formula; symmetry; case; method; theoretical energy band gap [eV]; measured
AsPRu4Si2Sr2; Amm2; -; HISS; 0.00; -
SrMg2PAs; P3m1; -; GW (G0W0 from HSE06); 2.35; -
MgSc2Se2Te2; P1; -; DD-RSH-CAM; 2.98; -
Ga2SeTe; R-3m; +1.5% shear, axes [11-20] and [1-100]; LDA; 0.00; GaTe0.5Se0.5 (alloy, monoclinic, C2/m): band gap = 1.8 eV (nanostructure, photoluminescence)
B2 MnNi; -; +0.8% uniaxial strain parallel to [110]; HSEsol; 0.00; unstrained MnNi (L1_0, P4/mmm): band gap = 0 eV (a metal, no gap)
Al4NiPt; P4/mmm; -; HISS; 0.00; -
AlRu; P4mm; -; HSE06; 0.00; AlRu (Pm-3m): band gap = 0 eV (metallic, no gap)
MoN4Sc2; Fddd; -; HISS; 2.06; -